Calculated properties

HSE06 gives triclinic Na3InI2Cl4 [P-1] (+2% equibiaxial strain in (001)) a calculated lowest direct band-gap energy E_dir of 3.123 eV, a strain energy Es of 1.900 meV/atom and an avg. in-plane stress (+ = tension) of 0.489 GPa.
PBEsol+D3(BJ) gives InGa2AlSb4 [I-4] (+2% uniaxial strain along [110]) (remark: doubtful: the gap is so narrow that the bands may be crossed or inverted) a calculated lowest direct band-gap energy E_dir of 0.129 eV.
HSE06 predicts that tetragonal ordered In0.5Al0.5Sb [P-4m2] (under an applied pressure of 2 GPa) has a calculated lowest direct band-gap energy E_dir of 1.473 eV.
r2SCANh gives rhombohedral LuLiSSe [R-3m] a calculated lowest direct band-gap energy E_dir of 3.830 eV.
evGW0@r2SCAN gives Mg6SO3Se2 [P1] (at 3 GPa) a calculated lowest direct band-gap energy E_dir of 4.813 eV.
HSE06 predicts that orthorhombic SnGe2SiO8 [Cmmm] has a calculated lowest direct band-gap energy E_dir of 3.885 eV.
HSE06 predicts that orthorhombic Pb2SnSSe2 [Imm2] has a calculated lowest direct band-gap energy E_dir of 0.388 eV.
GW (G0W0@HSE06) predicts that In3AlO6 [P-6m2] (+0.8% uniaxial strain along [11-20]) has a calculated lowest direct band-gap energy E_dir of 3.742 eV.
HSE06 predicts that monoclinic Ge3HfO8 [P2/m] has a calculated lowest direct band-gap energy E_dir of 3.449 eV.
Measurements on unstrained Sb2S3 (Pnma) find a smallest direct gap of 1.72 eV (single crystal, optical absorption). HSE06+D3(BJ) gives monoclinic Sb2S3 [P2_1/c] (+0.8% equibiaxial strain in (010)) a calculated lowest direct band-gap energy E_dir of 2.390 eV.
In experiments on ZnGeN2 (Pna21), the band gap is 3.4 eV (vapor-liquid-solid grown, photoluminescence). HSE06 gives beta-NaFeO2-type ZnGeN2 (+2.25% equibiaxial strain in (001)) a calculated lowest direct band-gap energy E_dir of 3.066 eV.
evGW0@r2SCAN gives cubic TaIrSi [F-43m] (-0.75% equibiaxial strain in (001)) a calculated lowest direct band-gap energy E_dir of 2.057 eV.
When MoTe2 (P63/mmc) is measured, the smallest direct gap is 1.03 eV (room-temperature photoluminescence). mTASK predicts that 3R-MoTe2 [R3m] has a calculated lowest direct band-gap energy E_dir of 1.216 eV.
r2SCAN0 gives tetragonal MgLi2SiTe4 [I-42m] (under uniaxial strain of -1% in the [100] direction) a calculated lowest direct band-gap energy E_dir of 3.104 eV.
PBEsol predicts that tetragonal K3VO4 [I-42m] (-2% equibiaxial strain in (001)) has a calculated lowest direct band-gap energy E_dir of 3.810 eV.
HSE06 predicts that Sr2Li2SSeF2 [P4mm] has a calculated lowest direct band-gap energy E_dir of 4.317 eV.
Measurements on unstrained ZnS (zincblende, F-43m) find a band gap of 3.68 eV (300 K). GW (G0W0@PBE) predicts that trigonal ZnS [P3m1] (+2.4% equibiaxial strain in (0001)) has a calculated lowest direct band-gap energy E_dir of 3.091 eV.
r²SCAN predicts that rhombohedral Pb4SSe2Te [R3m] (under an applied pressure of 6 GPa) has a calculated lowest direct band-gap energy E_dir of 0.460 eV.
HSE06 gives trigonal ordered ZnS0.25Se0.75 [P3m1] (under an applied pressure of 1.5 GPa) a calculated lowest direct band-gap energy E_dir of 2.541 eV.
HSE06 predicts that orthorhombic InAl2As3 [Imm2] (-1.2% equibiaxial strain in (001)) has a calculated lowest direct band-gap energy E_dir of 1.963 eV, a strain energy Es of 2.466 meV/atom and an avg. in-plane stress (+ = tension) of -1.335 GPa.
HSE06 gives tetragonal RbAuC2 [P4/mmm] (under uniaxial strain of -4.5% in the [001] direction) a calculated lowest direct band-gap energy E_dir of 2.648 eV.
evGW0@r2SCAN predicts that tetragonal CGe2Si5 [I-42m] (applied [110]–[001] shear of +2.25%) has a calculated lowest direct band-gap energy E_dir of 0.874 eV.
rVV10 predicts that rhombohedral Sb2Se2Te [R-3m] (uniaxial ε_[11-20] = -3%, ε⊥ = 0) (remark: doubtful: the gap is so narrow that the bands may be crossed or inverted) has a calculated lowest direct band-gap energy E_dir of 0.052 eV.
ωB97X predicts that hexagonal Rb2Ag2SeTe [P-6m2] (-3% equibiaxial strain in (10-10)) has a calculated lowest direct band-gap energy E_dir of 4.723 eV.
HISS+SOC gives tetragonal Al4PAsSb2 [P-4m2] a calculated lowest direct band-gap energy E_dir of 1.376 eV and a hole eff. mass (directional harmonic avg.) of 0.237 m_e.
GW (G0W0@r2SCAN) gives rhombohedral Ba2AgO2I [R-3m] a calculated lowest direct band-gap energy E_dir of 3.771 eV.
HSE06 predicts that tetragonal Cs2NaAsBr2Cl4 [I4/mmm] has a calculated lowest direct band-gap energy E_dir of 3.844 eV.
B1WC gives trigonal In2AlP2Sb [P3m1] a calculated lowest direct band-gap energy E_dir of 0.975 eV.
PBEsol0 predicts that tetragonal ZnGa2SnN4 [I-42m] (at the lattice parameters of ZnGa2GeN4) has a calculated lowest direct band-gap energy E_dir of 3.017 eV.
HSE06 gives rhombohedral ordered In0.875Al0.125As [R3m] a calculated lowest direct band-gap energy E_dir of 0.567 eV.
HSE06 predicts that rhombohedral LiCdTeI [R3m] (at the lattice parameters of LiMgTeI) has a calculated lowest direct band-gap energy E_dir of 2.361 eV.
HSE06 gives orthorhombic Cs2TlCl3 [Immm] (+1.5% equibiaxial strain in (001)) a calculated lowest direct band-gap energy E_dir of 5.146 eV, a strain energy Es of 1.289 meV/atom and an avg. in-plane stress (+ = tension) of 0.334 GPa.